Formula; Symmetry; Case; Theory; Remark; Result; expt.
Sc₃Mo₈N₁₆; P2/m; -; DFT-r2SCAN; -; theoretical Eg 0.0 eV; -
GdMgZn₂N₁₆H₃₂Cl₈; C2/m; -; DFT-HSE06; -; theoretical Eg 1.3 eV; -
TlGaI₄; P2₁/c; -; r²SCAN+rVV10; -; cell volume per atom 41 A^3/atom; -
Al₂CmN₃; Cmc2₁; -; DFT-r2SCAN; -; theoretical Eg 1.6 eV; -
copper thiophosphate; Pmn2₁; -; DFT-HSE06; -; theoretical smallest direct band-gap energy Eg,dir 2.35 eV; -
BaHfN₂; P6₃/mmc; -; DFT-HSE06; -; theoretical Eg 0.6 eV; BaHfN2 (P4/nmm): band gap 2.17 eV (polycrystal, optical absorption edge)
MgTa₂C₃; C2/m; (131) facet; DFT-r2SCAN; -; work function 4.3 eV; -
Th₃Co₃Sb₄; I-43d; -; r²SCAN+rVV10; -; "volumetric mass density 10.24 g/cm^3; formation energy with respect to competing phases 56 meV atom⁻¹; atomization energy per atom 5.25 eV/atom; density of states at the Fermi level 0.88 per eV per atom"; -
LaYCu₆Ga₄Rh₄O₂₄; P2/m; -; DFT-r2SCAN; -; "volumetric mass density 6.99 g/cm^3; formation energy with respect to competing phases 24 meV atom⁻¹; atomization energy per atom 4.84 eV/atom"; -
InP6N11; C2/m; interstitial H; the study of a defect in DD-RSH-CAM (with r²SCAN+rVV10's lattice and size correction); -; "depth of the hydrogen interstitial donor level below the conduction band edge, from DD-RSH-CAM 0.39 eV; EA − E_VBM of the defect (DD-RSH-CAM) 3.43 eV; min(ET − EV, EC − ET) for the deepest defect level in DD-RSH-CAM 0.39 eV; formation energy of interstitial H⁺ with the Fermi level at the valence band maximum (DD-RSH-CAM, H₂ gas reference) -1.69 eV"; -
Nb₁₁Pd₉Te₄; C2/m; -; DFT-r2SCAN; -; incompressibility 47 GPa; -
Ni3Sn-type La3Al; P63/mmc; (21-30) surface; DFT-r2SCAN; -; work function 2.6 eV; -
Cd₂Al₄Cr₃Te₁₂; C2/m; -; r²SCAN+rVV10; the magnetic order is undecided; "maximum atomic magnetic moment μ_max 3.44 μB; min(E_non-FM) − EFM 1 meV per magnetic atom"; -
Sm₄Cd₂PdPtO₁₂; P2₁/c; -; DFT-HSE06; 4f levels left out; theoretical band gap in the presence of spin-orbit coupling 2.32 eV; -
Ag₁₅Ge₂P₁₅N₃₂; P1; (110) facet; DFT-r2SCAN; may be polar; surface energy per unit area 1.6 J m-2; -
Ba₂Ga; Pnma; (001) facet; r²SCAN+rVV10; -; work function 2.2 eV; -
NbVO₅; P4/n; (001) facet, slab: large; the study of adsorption in HSE06 (starting from r²SCAN+rVV10's structures); -; H adsorption energy (HSE06) -0.54 eV; -
erbium oxyselenide; P-3m1; -; DFT-HSE06; 4f levels left out; "theoretical smallest direct band-gap energy Eg,dir 3.22 eV; theoretical band gap in the presence of spin-orbit coupling 2.97 eV"; -
WCoB; Pnma; (210) facet; RPBE; on (210), next to Co and W; RPBE activation energy for N₂ dissociation from the gas phase 0.91 eV; -
Cr₂Zr₂TiO₁₂; C2/c; -; DFT-r2SCAN; -; "volumetric mass density 2.84 g/cm^3; formation energy with respect to competing phases 44 meV atom⁻¹; atomization energy per atom 6.03 eV/atom"; -
CaPbCdF6; P4/nmm; -; r²SCAN+rVV10; -; magnetic moment per atom 0.0 μB/atom; -
chalcopyrite GaAlAs₂; -; -; r²SCAN+rVV10; -; cell volume per atom 23 A^3/atom; -
La₂OsPtAl₂; Pmc2₁; -; DFT-r2SCAN; -; "volumetric mass density 9.30 g/cm^3; formation energy with respect to competing phases 37 meV atom⁻¹; atomization energy per atom 5.56 eV/atom; density of states at the Fermi level 0.68 per eV per atom"; -
AgMg₂₆Se₂₆At; Cm; (111) facet; DFT-r2SCAN; -; surface energy per unit area 0.5 J m-2; -
Hf₃TiGe₇TcF₃₂; Cm; (001) facet; r²SCAN+rVV10; -; surface energy per unit area 0.2 J m-2; -
Ag₃₇Bi₂; P-3; -; DFT-r2SCAN; with spin-orbit coupling; formation energy with respect to competing phases 31 meV atom⁻¹; -
BiCu₃Al₄O₁₂; Im-3; (301) facet; DFT-r2SCAN; may be polar; surface energy per unit area 1.5 J m-2; -
Zn₇Ga₂Ge₃O₁₆; P2; -; DFT-r2SCAN; -; formation energy from the elements -1.8 eV/atom; -
ZnBrCl; I2₁2₁2₁; -; DFT-r2SCAN; -; "volumetric mass density 3.53 g/cm^3; atomization energy per atom 2.58 eV/atom"; -
NaFe₂SbO₄(SO₄)₂; P-1; -; r²SCAN+rVV10; -; magnetic moment per atom 0.0 μB/atom; -
SrSmCdPSe₂; Pnma; no spin; r²SCAN+rVV10; -; cell volume per atom 26 A^3/atom; -
CaNi₂As₂; I4/mmm; (103) facet, no spin; DFT-r2SCAN; -; surface energy per unit area 0.7 J m-2; -